Simulation summary

Formula & Space group & System & Theory & Theoretical bandgap [eV] & experiment \\
\hline
La$_2$SbTe & R3m & - & LDA (VWN) & 0.00 & - \\
ordered Mg$_{0.4}$Cd$_{0.6}$Se & I$\bar{4}$m2 & +1% (001) biaxial strain, out-of-plane dimension fixed & DFT (r2SCAN) & 1.75 & - \\
Be1 Cd1 Ge1 O1 S3 & P1 & - & hybrid DFT (HSE06) & 2.97 & - \\
barium thiosilicate (Ba$_2$SiS$_4$) & P2$_1$/m & - & DSH & 4.96 & - \\
Mg2Cd2TeS3 & Pm & - & DFT (r2SCAN) & 1.54 & - \\
Na$_2$CdGeSe$_4$ & I$\bar{4}$ & - & hybrid DFT (HSE06) & 2.53 & - \\
ordered Mg$_{0.25}$Cd$_{0.75}$O & Cmmm & - & DFT (r2SCAN) & 0.45 & - \\
MgTl$_2$SiSe$_4$ & I$\bar{4}$2m & - & TASK & 1.81 & - \\
TiAg3 & P63/mmc & - & hybrid DFT (HSE06) & 0.00 & - \\
SrRuP & P4/nmm & - & DFT (r2SCAN) & 0.00 & - \\
IrRhCdAl & F-43m & - & LDA+SOC & 0.00 & - \\
silver aluminium selenide (AgAlSe$_2$) & R$\bar{3}$m & - & DD-r²SCANH & 2.03 & AgAlSe2 (I-42d): band gap 2.55 eV \\
K4Rb2Au4BrCl & I-4m2 & - & DFT (PBEsol) & 0.26 & - \\
Bi$_2$In$_2$S$_5$O & P1 & - & DFT (r2SCAN) & 1.54 & - \\
La$_2$PtAl$_3$ & R$\bar{3}$m & - & WC & 0.00 & - \\
ordered LaIn$_{0.5}$Ga$_{1.5}$Al$_2$ & Amm2 & uniaxial strain ∥ [001]: -1.6% & SCAN & 0.00 & - \\
YSc2AlInN5 & Cm & - & r²SCAN+D3(BJ) & 1.37 & - \\
K$_2$CdSnS$_4$ & I$\bar{4}$ & at 0.5 gigapascals & HISS+SOC & 3.37 & K2CdSnS4 (monoclinic) at ambient pressure: band gap 2.2 eV \\
CsScSe$_2$ & P$\bar{3}$m1 & - & hybrid DFT (HSE06) & 2.33 & - \\
ordered Ga$_{0.5}$Al$_{0.5}$P$_{0.25}$As$_{0.75}$ & Fmm2 & +1.5% (001) biaxial strain, out-of-plane dimension fixed & hybrid DFT (HSE06) & 1.89 & - \\
Nb$_2$Pt & I4/mcm & -1.6% biaxial strain parallel to (001) & hybrid DFT (HSE06) & 0.00 & unstrained Nb2Pt (P42/mnm): band gap 0 eV (a metal, no gap) \\
YSnN$_2$ & R$\bar{3}$m & - & hybrid DFT (HSE06) & 0.00 & - \\
ZrTaWMo & Pm & - & HSE12s & 0.00 & - \\
half-Heusler ScAuSn & F$\bar{4}$3m & uniaxial strain ∥ [001]: -2% & hybrid DFT (HSE06) & 0.20 & - \\
Rb$_2$WO$_2$F$_4$ & C2/m & - & r²SCAN0+SOC & 5.32 & - \\
PdAl4Si & I41/amd & - & DFT (r2SCAN) & 0.00 & - \\
CaRu$_2$GeAs & I4mm & +1% (100) biaxial strain, out-of-plane dimension fixed & DFT (LDA) & 0.00 & - \\
ordered Mg$_{0.4}$Zn$_{0.6}$Se & R3m & using the Mg$_2$Zn$_3$S$_5$ cell parameters & LDA+U & 2.20 & - \\
cristobalite-type PNO & I2$_1$2$_1$2$_1$ & uniaxial strain ∥ [100]: -1.6% & hybrid DFT (HSE06) & 6.69 & - \\
ordered Ga$_{0.5}$Al$_{0.5}$N & P4/nmm & at 8 gigapascals & hybrid DFT (HSE06) & 3.64 & - \\
BeCd$_2$SSe$_2$ & P3m1 & - & hybrid DFT (HSE06) & 0.54 & - \\
LiS$_8$ & P$\bar{1}$ & - & SCAN+rVV10 & 0.00 & - \\